Simulation summary

According to HSE06@PBE, AlTlF4 (I4/mcm) (biaxially strained by +1.5% in the (110) plane) has a calculated smallest direct gap of 5.367 eV. According to DFT-PBEsol, TaTiNb2O8 (Pmmm) has a mean density of states in a window of roughly ±0.4 eV centred on EF of 0.492 states/eV per atom. According to PW91, NbP4 (P4/mmm) has a mean density of states in a window of roughly ±0.4 eV centred on EF of 0.389 states/eV per atom. According to AM05, TiZr2Sr3O9 (Cmmm) has a me* of 0.65 mₑ. According to DFT-PBEsol, Mn2CaP2 (P-3m1) (ferromagnetically ordered) has a net spin moment of 0.67 Bohr magnetons per atom. According to PET-OMat-S (machine-learned potential), LaHg2 (P6/mmm) (-3% biaxial strain in the (0001) plane) has an elastic strain energy of 13.34 meV/atom and a mean biaxial stress (tension positive) of -2.611 GPa. According to DFT-PBEsol, ordered In0.5Ga0.5N (R3m) (under 1 GPa) has a calculated smallest direct gap of 0.235 eV. In experiments on In0.5Ga0.5N (alloy, wurtzite, P63mc), the band gap is 1.75 eV (film, 295 K, optical absorption). At the DFT-PBE level, karrooite (Ti2MgO5) (Cmcm) (biaxially strained by +2% in the (001) plane) shows an elastic strain energy of 9.697 meV/atom and a mean biaxial stress (tension positive) of 6.589 GPa.